DFT results

At the MS2 level, olivine Tm2ZnS4 shows a ΔEf of -1.80 eV per atom.

According to optB88-vdW, CaCu5-type LaNi5 (P6/mmm) has a net magnetic moment μ of 0.23 μ_B/atom.

At the B3LYP level, ZnAs (Pbca) shows a calculated direct band gap of 1.40 eV.

In the lab, YFeO3 (Pnma) shows a band gap of 2.6 eV (n-type). According to DFT (r2SCAN), orthoferrite YFeO3 has a calculated energy band gap of 1.67 eV.

In experiments on ScCo2 (Fd-3m), the formation enthalpy is -97.5 kJ/mol, or -0.337 eV per atom (give or take 0.022, by direct synthesis calorimetry). According to r2SCAN+rVV10, ScCo2 (Fd-3m) has a ΔEf of -0.27 eV per atom.

Measurements on Tl3TaS4 (I-43m) find a = 7.67 Å (diffraction). At the DFT (r2SCAN) level, Tl3TaS4 (I-43m) shows a unit-cell parameter a of 7.747 Å.

At the DFT (r2SCAN) level, layered perovskite Sr2RuO4 (I4/mmm) shows a ΔEf of -2.35 eV per atom.

Experimentally, BiSI (Pnma) has an optical gap of 1.58 eV (light polarised E perpendicular to c). According to HISS, demicheleite-(I) (BiSI) (Pnma) (on the r2SCAN+rVV10 structure) has a calculated energy band gap of 2.76 eV.

According to DFT-PBE, alpha-Sb5O7I has a ΔEf of -1.19 eV per atom.

In experiments on Pt2Si (I4/mmm), a = 3.933, c = 5.91 Å (tetragonal). At the DFT-PBEsol level, Pt2Si (I4/mmm) shows a unit-cell parameter a of 3.932 Å and a length of lattice vector c of 5.934 Å.

Experiment gives Rb2S (Fm-3m) a volume of 37.31 Å³/atom (diffraction). At the rev-vdW-DF2 level, antifluorite Rb2S (Fm-3m) shows a cell volume per atom of 38.4 A^3/atom.

According to r2SCAN+rVV10, GdCd4O(BO3)3 (Cm) (remark: in its own antiferromagnetic order) has a net magnetic moment μ of 0.00 μ_B/atom.

Experiment gives KV2O4(IO3)3 (Ima2) a volume of 15.30 Å³/atom (293 K, diffraction). At the HSE06+D3 level, KV2O4(IO3)3 (Ima2) shows a cell volume per atom of 14.5 A^3/atom.

As measured, HfO2 (P21/c) has a volume of 11.53 Å³/atom (diffraction). At the MS2 level, monoclinic HfO2 (P21/c) shows a cell volume per atom of 11.4 A^3/atom.

When Mn2P2O7 (C2/m) is measured, the refractive index is 1.695 (at 589 nm). According to hybrid DFT (HSE06), thortveitite-type Mn2P2O7 (remark: of the electrons alone, at long wavelengths) has a refractive index of 1.70 and a birefringence of 0.0239.

At the HSE06+D3 level, K2PdSe10 (Pbam) shows a cell volume per atom of 27.3 A^3/atom.